Simulation summary

| crystal | space group | system | functional | remark | result | lab value |
|---|---|---|---|---|---|---|
| B2 CoAl | Pm-3m | - | AM05 | - | density of electronic states g(E) within roughly 0.2 eV on either side of the Fermi level 0.404 states/eV per atom; avg. Fermi velocity v<sub>F</sub> 2.961 10⁵ m/s | - |
| ZnSe | - | - | PBE | - | average volume per atom 23.5 Å³ per atom | volume = 22.55 Å³/atom (diffraction) |
| B1 CaSe | - | uniaxially strained by +1.5% along [001] | PBEsol | - | bulk elastic modulus 50 GPa | unstrained CaSe (Fm-3m): bulk modulus = 51 GPa |
| rock-salt PbSe | Fm-3m | - | PBEsol | - | G<sub>VRH</sub> 30.07 GPa; isotropic Young's modulus in the Voigt–Reuss–Hill (VRH) scheme 76.02 GPa; second-order elastic constant C<sub>11</sub> 138.3 GPa; second-order elastic constant C<sub>12</sub> 11.45 GPa; second-order elastic constant C<sub>44</sub> 17.29 GPa | shear modulus = 25.3 GPa (300 K, ultrasonic pulse-echo), Young's modulus = 64.3 GPa (polycrystal, PECS sintered, resonant ultrasound spectroscopy), C11 = 123.7 GPa (300 K), C12 = 19.8 GPa (rock salt, 195.8 K), C44 = 16 GPa (cubic) |
| AlN | - | uniaxially strained by -1.2% along [1-100] | PBEsol | - | G<sub>VRH</sub> 119.7 GPa; isotropic Young's modulus in the Voigt–Reuss–Hill (VRH) scheme 301.0 GPa; strain energy E<sub>s</sub> 1.515 meV atom⁻¹; uniaxial normal stress (compression negative) -3.790 GPa; VRH Poisson's ratio 0.258 | unstrained AlN (P63mc): shear modulus = 131 GPa (ceramic, average over several tests, plate impact tests), Young's modulus = 345 GPa (298 K), Poisson's ratio = 0.25 (ceramic, 298 K) |
| TaVC<sub>2</sub> | P-6m2 | keeping the TaNbC<sub>2</sub> lattice | r2SCAN | - | in-plane ρλ product 12.23 10⁻¹⁶ Ω m²; product of resistivity and electron mean free path along the c direction 6.228 10⁻¹⁶ Ω m² | - |
| K2MgI4 | I4/mmm | - | optB88-vdW | without LO-TO splitting | top zone-centre optical mode 229 cm⁻¹ | - |
| AlB2-type ZrB<sub>2</sub> | P6/mmm | - | PBEsol | - | heat of formation -1.08 eV/atom | formation enthalpy = -78 kcal/mol (single crystal, 298.15 K) |
| Al<sub>2</sub>NP | R3m | - | LDA | - | G<sub>VRH</sub> 55.63 GPa; isotropic Young's modulus in the Voigt–Reuss–Hill (VRH) scheme 144.2 GPa; second-order elastic constant C<sub>11</sub> 188.6 GPa; second-order elastic constant C<sub>12</sub> 67.80 GPa; second-order elastic constant C<sub>13</sub> 71.58 GPa; second-order elastic constant C<sub>33</sub> 281.6 GPa | - |
| GaScN<sub>2</sub> | P3m1 | - | r2SCAN | - | average volume per atom 13.0 Å³ per atom | - |
| TiRhAl<sub>2</sub> | P-6m2 | - | PBE | - | density of electronic states g(E) within roughly 0.2 eV on either side of the Fermi level 0.813 states/eV per atom; avg. Fermi velocity v<sub>F</sub> 3.337 10⁵ m/s | - |
| zinc-blende BN | - | uniaxially strained by +1.2% along [110] | LDA | - | average volume per atom 5.8 Å³ per atom | unstrained BN (F-43m): volume = 5.91 Å³/atom (diffraction) |